Calculated properties

Formula, Symmetry, Case, Theory, Remark, Result, measured
trigonal CaBr2·6H2O, P321, Se substitutional on Br, HSE06 hybrid DFT, -, (+/0) thermodynamic transition level above the valence band edge 1.75 eV; (+/0) thermodynamic transition level below the conduction band edge 3.62 eV; (0/-) thermodynamic transition level above the valence band edge 2.32 eV; (0/-) thermodynamic transition level below the conduction band edge 3.05 eV, -
CrGeWO6, P42nm, "(110) surface, ending in 3 O over Cr2Ge2W2O6", r2SCAN+U, -, filled surface-state level above E_v 1.44 eV; mean in-plane tensile surface stress 1.7 N/m, -
4H-SiC, -, vanadium substitutional on Si next to a vacant C site, HSE06 hybrid DFT, another spin is within 0.1 eV, M_tot (q = 0) 1 Bohr magnetons, -
Ir3Si7, Im-3m, "(110) surface, ending in Si over IrSi2, from the bulk band edges", r2SCAN meta-GGA, -, VBM depth below vacuum 4.78 eV, -
orthorhombic MgTe2O5, Pbcn, -, r2SCAN meta-GGA, -, volume per atom 14.6 Å³ per atom, "volume 14.44 Å³/atom (295 K, diffraction)"
BaSrO (Ba content 49.2%), Fm-3m, random mixed crystal, r2SCAN meta-GGA, -, mean separation between nearest-neighbor barium and oxygen atoms 2.73 Å; mean separation between nearest-neighbor strontium and oxygen atoms 2.63 Å, -
tetragonal Sr2CoO2Br2, I4/mmm, -, r2SCAN+U+rVV10, -, energy above the hull (EAH) 0.0 meV atom⁻¹; density 5.22 g cm⁻³, -
CaO, -, "(100) surface plane, CaO-terminated, with CaO beneath, from the bulk band edges", HSE06 hybrid DFT, -, VBM depth below vacuum 5.01 eV, -
orthorhombic Ca3Ir, Cmcm, -, r2SCAN+rVV10, -, layer-to-layer distance in the crystal 6.07 Å; closest interlayer contact distance 3.87 Å, -
tetragonal SrMg4Ag2, P42/mnm, "(110) surface plane, terminated by Ag (out of Mg2Ag), with 2 Mg (out of Mg2Ag) and 2 Mg beneath", r2SCAN meta-GGA, -, γ_surf 0.86 J/m², -
cubic Y2(CO3)3, I213, "vacant O site, on the 12b lattice site at 0.48, 0, 0.25", r2SCAN with HSE06 band edges, -, no. of unpaired electrons for defect charge +2 0.00; no. of unpaired electrons for defect charge +1 1; no. of unpaired electrons for defect charge 0 0.00; no. of unpaired electrons for defect charge -1 1; no. of unpaired electrons for defect charge -2 0.00, -
RbSO2F, P21/m, "(001) surface, ending in 2 O over Rb, from the bulk band edges", r2SCAN meta-GGA, -, electron affinity 1.75 eV, -
tetragonal UOSe, P4/nmm, "(113) surface plane, Se-terminated, with U beneath", r2SCAN meta-GGA, -, site-projected magnetic moment of the outermost U atoms 1.72 Bohr magnetons, -
orthorhombic Te2SO7, Pmn21, "paired O-on-S and S-on-O antisites, charge: 0", r2SCAN+rVV10, "ends as another defect, in which an exchanged atom lies far from the site that it was given", site-exchange energy for two neighboring atoms 9.30 eV, -
CaF2, Fm-3m, vacancy of Ca next to interstitial F, HSE06 hybrid DFT, the host may rearrange around v_Ca(0), "complex binding energy ((Va_Ca-F_i)^× formed from Va_Ca^× + F_i^×, > 0 is attractive) 1.06 eV", -
rhombohedral Ti3Al4C6, R-3m, "(10-14) surface plane, terminated by half a layer of Ti, with Al and 2 C beneath", r2SCAN meta-GGA, -, work function Φ 4.05 eV, -
beta-CrAsO4, -, "(010) surface plane, terminated by half a layer of Cr, with O beneath", r2SCAN+U, -, γ_surf 1.41 J/m², -
Al2TeSe2, I41md, "interstitial H, in the growth that favours it most", r2SCAN+rVV10 with HSE06 band edges, -, formation energy in the +1 charge state with the Fermi level at the valence band maximum 0.35 eV; formation energy in the -1 charge state with the Fermi level at the valence band maximum 3.13 eV, -
AuInS2, Pccm, -, r2SCAN+rVV10, -, "monolayer EA 3.34 eV; single-layer thickness (outermost atoms, center to center) 2.79 Å; layer-to-layer distance in the crystal 4.32 Å; closest interlayer contact distance 3.32 Å", -
orthorhombic V3GeC, Cmcm, "neutral vacant C site, C-rich chemical potentials", r2SCAN meta-GGA, -, formation energy E_f 1.85 eV, -
trigonal Ti3TaAl2, P-3m1, "(10-10) surface plane, TiAl-terminated, with TiTa beneath", r2SCAN meta-GGA, -, γ_surf 2.43 J/m², -
tetragonal LaYMn4Ge4, P4/mmm, "(100) surface plane, YMn2Ge2-terminated, with LaMn2Ge2 beneath and, on the other side, LaMn2Ge2-terminated, with YMn2Ge2 beneath", r2SCAN meta-GGA, -, γ_avg 1.55 J/m²; azimuthally averaged mean surface stress (tensile > 0) 0.6 N/m, -
tetragonal VMnAs, P4/nmm, -, r2SCAN meta-GGA, -, first-neighbor distance r(Mn–As) 2.52 Å; first-neighbor distance r(V–As) 2.55 Å, -
YGaS3, Ama2, "N on S's site, site 4b at 0.25 0.28 0.23, in the growth that favours it most", r2SCAN+rVV10 with HSE06 band edges, further charges may be stable, formation energy in the +3 charge state with the Fermi level at the valence band maximum 1.84 eV; formation energy in the +2 charge state with the Fermi level at the valence band maximum 2.10 eV; formation energy in the +1 charge state with the Fermi level at the valence band maximum 2.70 eV; formation energy in the 0 charge state with the Fermi level at the valence band maximum 2.43 eV; formation energy in the -1 charge state with the Fermi level at the valence band maximum 3.17 eV, -
GaSb, -, Mg substitutional on Ga, DD-RSH-CAM, -, (0/-) thermodynamic transition level above the valence band edge 0.02 eV; (0/-) thermodynamic transition level below the conduction band edge 0.96 eV, -
GdCu, Pm-3m, "(110) surface, ending in GdCu over GdCu", r2SCAN meta-GGA, -, "shift of the outer Gd atoms toward the vacuum, relative to the slab midplane 0.08 Å; shift of the outer Cu atoms toward the vacuum, relative to the slab midplane -0.31 Å", -
Si, -, "O–vacancy pair moving on the Si sublattice, q = 0, unpaired electrons: 2", r2SCAN meta-GGA, "If the spin changes on the way, to 0 unpaired electrons, the barrier in r2SCAN could be as low as 1.97 eV; If the spin changes on the way, to 0 unpaired electrons, the barrier in HSE06 could be as low as 2.16 eV; In r2SCAN, in the smaller cell, this record's own spin lies at only 1.89 eV at the highest saddle of the path with 0 unpaired electrons; this method missed its lab check", migration energy E_m for 3D transport 2.25 eV, -
hexagonal Co, P63/mmc, "interstitial N (N_i) diffusion, hcp", r2SCAN meta-GGA, "In r2SCAN this host's supercell distorts by itself, as its close-packed layers shift by about 0.02 Å into pairs, which gains about 0.3 eV", E_m in the (0 0 1) plane 1.35 eV; upper bound to the energy barrier for migration in three dimensions 1.52 eV, -
shandite Ni3Sn2S2, -, "(0001) surface plane, terminated by half a layer of Sn, with S beneath", r2SCAN meta-GGA, -, work function Φ 4.71 eV, -
stannite CuZn2InS4, I-42m, "S vacancy, in the growth that favours it most", r2SCAN with HSE06 band edges, further charges may be stable, formation energy in the +2 charge state with the Fermi level at the valence band maximum 0.73 eV; formation energy in the +1 charge state with the Fermi level at the valence band maximum 1.32 eV; formation energy in the 0 charge state with the Fermi level at the valence band maximum 1.80 eV; formation energy in the -1 charge state with the Fermi level at the valence band maximum 4.13 eV; formation energy in the -2 charge state with the Fermi level at the valence band maximum 6.22 eV, -
monoclinic Sr2Ag3Au, Cm, "(001) surface plane, Ag-terminated, with Ag and Sr beneath and, on the other side, Ag-terminated, with SrAu beneath", r2SCAN meta-GGA, -, γ_avg 0.67 J/m²; azimuthally averaged mean surface stress (tensile > 0) 0.3 N/m, -
orthorhombic ZnPt3O6, Cmmm, "vacant Pt site, on the 2b lattice site at 0.5, 0, 0", r2SCAN with HSE06 band edges, further charges may be stable, (0/-) thermodynamic transition level above the valence band edge 0.05 eV; (0/-) thermodynamic transition level below the conduction band edge 1.18 eV; (-/2-) thermodynamic transition level above the valence band edge 0.19 eV; (-/2-) thermodynamic transition level below the conduction band edge 1.04 eV, -